DFT results

crystal	symmetry	case	method	remark	result	measured
CrB-type HfPt	-	-	PET-OMat (a learned potential that was trained on PBE), at its own relaxed structure and not DFT's	-	formation energy per atom -1.2 eV/atom	formation enthalpy = -226 kJ/mol (experimental value quoted from Gachon et al.)
orthorhombic AuCdCsS₂	Cmme	structure from r2SCAN with the rVV10 vdW correction	evGW0	-	calculated direct band gap 4.09 eV	-
hcp Dy	P6₃/mmc	-	RPBE	-	orientation-averaged shear modulus G 26.2 GPa; polycrystalline Young's modulus E 64.1 GPa; orientation-averaged Poisson's ratio 0.225; C11 73.2 GPa; C12 21.3 GPa; C13 20.3 GPa	shear modulus = 24.7 GPa (CRC handbook value), Young's modulus = 61.4 GPa (α (hcp), 300 K), Poisson's ratio = 0.24 (hcp), C11 = 74 GPa (hexagonal, single crystal, 298 K), C12 = 25.5 GPa (295 K, measured values compiled by Hearmon), C13 = 22.33 GPa (α, hcp, single crystal, 298 K, adiabatic)
diamond-cubic Ge	Fd-3m	-	MS2	-	orientation-averaged shear modulus G 54.9 GPa; polycrystalline Young's modulus E 132 GPa; orientation-averaged Poisson's ratio 0.204; C11 128 GPa; C12 47.3 GPa; C13 47.3 GPa	shear modulus = 56.4 GPa (isotropic-solid value), Young's modulus = 128 GPa, Poisson's ratio = 0.278 (close to -s12/s11, cube-axis value), C11 = 129 GPa (diamond), C12 = 48.23 GPa (single crystal, 298 K)
monoclinic Te₃Tl₂	Cc	structure from r2SCAN with the rVV10 vdW correction	QSGW with the vertex	-	calculated direct band gap 1.14 eV	Te3Tl2 (C2/c): band gap = 0.7 eV (single crystal, conductivity and Hall effect)
monoclinic B₆Ba₂H₄O₁₃	P2₁	-	r²SCAN	-	cohesive energy per atom 5.90 eV/atom	-
eulytite (Bi₄O₁₂Si₃)	-	-	r²SCAN	-	bulk modulus K 66 GPa	-
hexagonal Br₃CsMn	P6₃/mmc	-	AM05	-	Mn spin magnetic moment ms 4.32 μ_B	ordered moment = 3.3 μB (for Mn, neutron diffraction)
GaCl3	C2/m	-	B3LYP	it relaxed far from the starting structure	average volume per atom 92 Å3/atom	volume = 29.31 Å³/atom (diffraction)
orthorhombic Ba₂BiInSe₅	Cmc2₁	-	rev-vdW-DF2	-	average volume per atom 30 Å3/atom	volume = 30.29 Å³/atom (293 K, diffraction)
ilmenite NaBiO3	R-3	-	optB88-vdW	-	average volume per atom 15 Å3/atom	volume = 14.30 Å³/atom (diffraction)
beta-AlLi	Fd-3m	-	HSE06	-	cell length a 6.332 Å	a = 6.367 Å (NaTl type, 300 K)